IrCu6Al (R-3m), -3% biaxial strain in the (0001) plane, other dimensions held by r²SCAN -> electronic density of states near the Fermi level (within about 0.2 eV) 0.467 states/eV per atom, elastic strain energy 32.78 meV/atom, average of the two in-plane principal stresses (tension taken as positive) -14.92 GPa
Co₈NbMo₂Ti (P3m1) by SevenNet-l3i5 (machine-learned potential) -> B0 233 GPa
diamond (C) by HSE06@PBE -> theoretical smallest direct gap 6.925 eV [lab value: smallest direct gap 7.3 eV (ultraviolet reflectance with Kramers-Kronig analysis)]
NiCo₁₀Fe₃ (P3m1) by SevenNet-l3i5 (machine-learned potential) -> heat of formation 0.03 eV atom⁻¹
GeSi₄C₅ (I4̄m2), constrained to the PbSi₄C₅ lattice by GFN1-xTB (tight binding) -> VRH shear modulus G 122.3 GPa, Hill-averaged Young's modulus 287.4 GPa, C11 330.3 GPa, C12 24.94 GPa, C13 84.86 GPa
Sn₂ZnCdO₆ (R3) by SevenNet-l3i5 (machine-learned potential) (remark: without LO-TO splitting) -> highest optical phonon frequency at Γ 581 cm⁻¹
Al₂EuGe₂O₈ (P3̄) by PBE+U -> largest on-site spin moment 6.740 Bohr magnetons
rock-salt GaAs by PBEsol -> average volume per atom 18.8 A^3/atom [lab value: GaAs (F-43m): volume 22.59 Å³/atom (diffraction)]